crystal & symmetry & system & functional & remark & result & expt. \\
\hline
Nb3Rh2Bi2 & P4/mmm & - & r²SCAN+rVV10 & - & volume per atom 21.2 Å³/atom & - \\
sodium-doped Cu$_2$O with a dopant concentration of 10^18 cm⁻³, grown at 1100 °C and anion share 0.92 & - & - & VASP (PBEsol) & - & acceptor energy level 0.145 eV & - \\
Sb$_2$O$_3$(OH) & P1 & - & r2SCAN meta-GGA & - & net spin moment 0.00 μB/atom & - \\
TiN-gated stack of 2.1-nm-thick HfO$_2$ on 0.5-nm-thick SiO$_2$ containing 1 oxygen-plane N, 4 contact-plane Hf and 2 second-plane vacancies & - & - & VASP (PBE) & - & Vth -0.219 V; common logarithm of the gate leakage current per unit area -1.80 A/cm²; 2D carrier density in the channel 17.0 10¹²/cm²; effective work function 3.98 eV & - \\
NdRuSi & P4/nmm & - & r2SCAN meta-GGA & 4f moments left out & net spin moment 0.00 μB/atom & - \\
Ta$_9$O$_{21}$(AsO$_4$) & I-4 & (1 0 1) facet & r2SCAN meta-GGA & - & surface energy 1.09 J/m2 & - \\
double perovskite cesium sodium scandium chloride & - & - & r²SCAN+rVV10 & - & net spin moment 0.00 μB/atom & - \\
cubic rubidium magnesium fluoride & - & - & QSGW & - & calculated band gap 14.47 eV & - \\
α-protactinium(3 2 1) surface & - & - & r2SCAN meta-GGA & - & WF 3.34 eV & - \\
ThCoGe2 & Cmcm & (131) surface & r2SCAN meta-GGA & on (131), nearest to Co and Th & adsorption energy ΔE$_{ads}$ of CH$_4$ dissociated into neighboring fragments, calculated with r2SCAN 0.79 eV & - \\
K$_4$PbF$_6$ & R-3c & - & r2SCAN meta-GGA & - & volume per atom 19.3 Å³/atom & - \\
TiNbSi$_3$Sb & Cmcm & - & r2SCAN meta-GGA & - & crystal density 5.93 g/cm3; decomposition energy (negative if stable) 34 meV per atom; cohesion energy 5.11 eV/atom; electronic density of states at the Fermi level N(E$_F$) 0.17 per eV per atom & - \\
BPSe$_2$S$_2$ & P-4 & - & r²SCAN+rVV10 & - & formation energy from the elements -0.24 eV/atom & - \\
CsC$_2$ & R-3m & - & r²SCAN+rVV10 & - & volume per atom 35.8 Å³/atom & - \\
Sc$_2$Ir$_3$Ge & P6$_3$/mmc & - & r2SCAN meta-GGA & - & crystal density 12.52 g/cm3; decomposition energy (negative if stable) 57 meV per atom; cohesion energy 6.46 eV/atom; electronic density of states at the Fermi level N(E$_F$) 0.52 per eV per atom & - \\
Cs$_2$Zn$_3$O$_4$(1 1 0) surface & C2/c & - & r²SCAN+rVV10 & - & surface energy 0.43 J/m2 & - \\
dicalcium phosphate & Cc & - & r2SCAN meta-GGA & - & calculated E$_g$ (direct) 6.36 eV & - \\
perovskite barium zirconium sulfide(0 1 0) surface & - & - & r²SCAN+rVV10 & may be polar & surface energy 0.75 J/m2 & - \\
ScFeSi & Pnma & - & r2SCAN meta-GGA & - & formation energy from the elements -0.61 eV/atom & - \\
LaTeI & Pmmn & - & rev-vdW-DF2 & - & calculated band gap 1.87 eV & - \\
NaTh$_4$Co$_4$(0 0 1) surface & Pmmn & non-spin-polarized & r²SCAN+rVV10 & - & surface energy 0.30 J/m2 & - \\
DyCo2RuB2 & Cmmm & - & r2SCAN meta-GGA & 4f levels left out & calculated band gap 0.00 eV & - \\
MgZn2-type KNa$_2$ & - & - & r2SCAN meta-GGA & - & volume per atom 49.4 Å³/atom & volume 49.76 Å³/atom (diffraction) \\
Cs2ThI6 & Fm-3m & - & HISS & - & calculated HISS band gap 4.11 eV; calculated difference between the lowest direct and fundamental band gaps (E$_{dir}$ − E$_g$) in HISS 0.00 eV & - \\
ordered AgIn$_{0.5}$Al$_{0.5}$Te$_2$ & I-4 & - & r2SCAN meta-GGA & - & formation energy from the elements -0.41 eV/atom & - \\
GaSb doped to 10^20.62 atoms/cm³ with zinc and to 10^20.3 atoms/cm³ with tellurium (grown at 700 °C, anion share 0.9) & - & - & our DFT code (r²SCAN) & - & log10 of the hole concentration in cm⁻³ 20.34; log10 of the compensating charge density in e/cm³ 19.44; decimal logarithm of the solubility in atoms per cubic centimetre 20.93; chemical-potential supersaturation -0.0160 eV & - \\
Y$_2$CI$_2$ & R-3m & - & r²SCAN+rVV10 & - & calculated band gap 0.78 eV & - \\
Si: silicon with 1 C, 1 F and 1 H added, and 2 Si removed, structure bf28ef & - & - & our DFT code (PBEsol) & - & energy referenced to the starting point -0.79 eV & - \\
Fe3Si4O10Cl2 & P-1 & - & r²SCAN+U+rVV10 & - & crystal density 3.65 g/cm3; decomposition energy (negative if stable) 12 meV per atom & - \\
Ca$_2$PtAu(1 1 0) surface & Fm-3m & - & r2SCAN meta-GGA & - & WF 2.78 eV & - \\
CH3|Si4|CH3 at +1% strain with 19×10¹² electrons per cm² & - & - & VASP (PBE, rigid bands) & - & Stark shift of E$_g$ -36 meV; applied gate voltage 3.13 V; capacitive effective thickness 1.73 nm & - \\
Sr$_3$ScRhO$_6$ & R-3c & - & DFT-LDA & - & volume per atom 12.8 Å³/atom & - \\